compound & space group & experiment & theory & remark & result \\
\hline
intermetallic TiMnGa$_{2}$ & P4/mmm & - & r2SCAN meta-GGA & - & maximum magnetic moment on an individual atom 3.55 μB; μ$_{0M}$ 0.59 T; magnitude of the spin polarization at the Fermi level 15 %; E(lowest non-FM order) − E(FM) 46 meV per magnetic atom \\
intermetallic MnFeGa$_{2}$ & I4/mmm & - & r2SCAN meta-GGA & - & maximum magnetic moment on an individual atom 3.43 μB; μ$_{0M}$ 0.00 T; magnitude of the spin polarization at the Fermi level 0.00 %; E(lowest non-FM order) − E(FM) -38 meV per magnetic atom \\
Zr$_{7}$Mo(P$_{2}$O$_{7}$)$_{8}$ & P-1 & - & PBE0 & the magnetic order is undecided & maximum magnetic moment on an individual atom 1.08 μB; μ$_{0M}$ 0.02 T \\
intermetallic ZrMoMn & Cmcm & - & r2SCAN meta-GGA & - & maximum magnetic moment on an individual atom 2.80 μB; μ$_{0M}$ 0.00 T; magnitude of the spin polarization at the Fermi level 0.00 %; E(lowest non-FM order) − E(FM) -73 meV per magnetic atom \\
intermetallic Fe$_{6}$CoAl & R3m & - & r2SCAN meta-GGA & - & maximum magnetic moment on an individual atom 2.83 μB; μ$_{0M}$ 2.10 T; magnitude of the spin polarization at the Fermi level 31 %; E(lowest non-FM order) − E(FM) 63 meV per magnetic atom \\
Mg3Fe4V6O24 & P-1 & - & r²SCAN+U & - & maximum magnetic moment on an individual atom 3.96 μB; μ$_{0M}$ 0.00 T; E(lowest non-FM order) − E(FM) -12 meV per magnetic atom \\
Sc2Ni21B6 & Fm-3m & - & r2SCAN meta-GGA & - & maximum magnetic moment on an individual atom 0.44 μB; μ$_{0M}$ 0.05 T; magnitude of the spin polarization at the Fermi level 13 %; E(lowest non-FM order) − E(FM) 10 meV per magnetic atom \\
intermetallic La$_{8}$Hf$_{15}$FeIr$_{16}$ & P-4m2 & - & DFT (PBEsol) & the magnetic order is undecided & maximum magnetic moment on an individual atom 2.49 μB; μ$_{0M}$ 0.02 T; magnitude of the spin polarization at the Fermi level 1 %; E(lowest non-FM order) − E(FM) 1 meV per magnetic atom \\
CaV$_{4}$O$_{8}$ (calcium vanadium oxide) & Cm & - & r²SCAN+U & - & maximum magnetic moment on an individual atom 1.44 μB; μ$_{0M}$ 0.00 T; E(lowest non-FM order) − E(FM) -1 meV per magnetic atom \\
MnNiSi$_{2}$ (manganese nickel silicide) & P2$_{1}$ & - & r2SCAN meta-GGA & - & maximum magnetic moment on an individual atom 1.69 μB; μ$_{0M}$ 0.00 T; magnitude of the spin polarization at the Fermi level 0.00 %; E(lowest non-FM order) − E(FM) -29 meV per magnetic atom \\
Ni$_{8}$Si (nickel silicide) & I4/mmm & - & DFT (PBEsol) & - & maximum magnetic moment on an individual atom 0.36 μB; μ$_{0M}$ 0.31 T; magnitude of the spin polarization at the Fermi level 52 %; E(lowest non-FM order) − E(FM) 6 meV per magnetic atom \\
MoPd$_{16}$Si$_{15}$ (molybdenum palladium silicide) & Cm & - & r2SCAN meta-GGA & the magnetic order is undecided & maximum magnetic moment on an individual atom 1.48 μB; μ$_{0M}$ 0.00 T; magnitude of the spin polarization at the Fermi level 0.00 %; E(lowest non-FM order) − E(FM) -3 meV per magnetic atom \\
Sr2GdCu3O7 & Pmmm & - & r²SCAN+U & - & maximum magnetic moment on an individual atom 6.88 μB; μ$_{0M}$ 0.00 T; magnitude of the spin polarization at the Fermi level 0.00 %; E(lowest non-FM order) − E(FM) -41 meV per magnetic atom \\
Y4AgTe & Pnma & - & r²SCAN+rVV10 & the magnetic order is undecided & maximum magnetic moment on an individual atom 0.17 μB; μ$_{0M}$ 0.00 T; magnitude of the spin polarization at the Fermi level 0.00 %; E(lowest non-FM order) − E(FM) -1 meV per magnetic atom \\
FeAl$_{7}$Si$_{8}$O$_{28}$ & P1 & - & r2SCAN meta-GGA & the magnetic order is undecided & maximum magnetic moment on an individual atom 3.76 μB; μ$_{0M}$ 0.12 T; E(lowest non-FM order) − E(FM) 0.0 meV per magnetic atom \\
intermetallic Ca$_{2}$Ir$_{2}$Zn & Immm & - & r2SCAN meta-GGA & the magnetic order is undecided & maximum magnetic moment on an individual atom 0.32 μB; μ$_{0M}$ 0.00 T; magnitude of the spin polarization at the Fermi level 0.00 %; E(lowest non-FM order) − E(FM) -1 meV per magnetic atom \\
Fe$_{5}$Cr(PO$_{4}$)$_{6}$ & R3 & - & r²SCAN+U & - & maximum magnetic moment on an individual atom 4.11 μB; μ$_{0M}$ 0.05 T; E(lowest non-FM order) − E(FM) -25 meV per magnetic atom \\
Heusler CeAu2In & - & - & DFT (PBEsol) & the magnetic order is undecided & maximum magnetic moment on an individual atom 0.49 μB; μ$_{0M}$ 0.08 T; magnitude of the spin polarization at the Fermi level 40 %; E(lowest non-FM order) − E(FM) 4 meV per magnetic atom \\
CoRh$_{2}$O$_{4}$ (cobalt rhodium oxide) & Fd-3m & ordered moment = 3.11 μB (cubic spinel, for Co, 4 K, neutron powder diffraction) & r2SCAN meta-GGA & - & maximum magnetic moment on an individual atom 2.38 μB; μ$_{0M}$ 0.00 T; E(lowest non-FM order) − E(FM) -10 meV per magnetic atom \\
CaNi$_{2}$O$_{3}$(O$_{2}$) & Pmmn & - & r2SCAN meta-GGA & - & maximum magnetic moment on an individual atom 0.81 μB; μ$_{0M}$ 0.00 T; E(lowest non-FM order) − E(FM) -24 meV per magnetic atom \\
Gd2NCl2 & P-3m1 & - & r²SCAN+rVV10 & the magnetic order is undecided & maximum magnetic moment on an individual atom 7.00 μB; μ$_{0M}$ 1.60 T; magnitude of the spin polarization at the Fermi level 13 %; E(lowest non-FM order) − E(FM) 0.0 meV per magnetic atom \\
Sc$_{6}$GaSi$_{2}$ (scandium gallium silicide) & Immm & - & r2SCAN meta-GGA & the magnetic order is undecided & maximum magnetic moment on an individual atom 0.16 μB; μ$_{0M}$ 0.00 T; magnitude of the spin polarization at the Fermi level 0.00 %; E(lowest non-FM order) − E(FM) -3 meV per magnetic atom \\
intermetallic Y$_{2}$Bi & I4/mmm & - & r2SCAN meta-GGA & - & maximum magnetic moment on an individual atom 0.45 μB; μ$_{0M}$ 0.16 T; magnitude of the spin polarization at the Fermi level 8 %; E(lowest non-FM order) − E(FM) 11 meV per magnetic atom \\
KCrS2 & R-3m & ordered moment = 3.04 μB (powder, for Cr, neutron diffraction) & r²SCAN+rVV10 & the magnetic order is undecided & maximum magnetic moment on an individual atom 2.83 μB; μ$_{0M}$ 0.43 T; E(lowest non-FM order) − E(FM) 0.0 meV per magnetic atom \\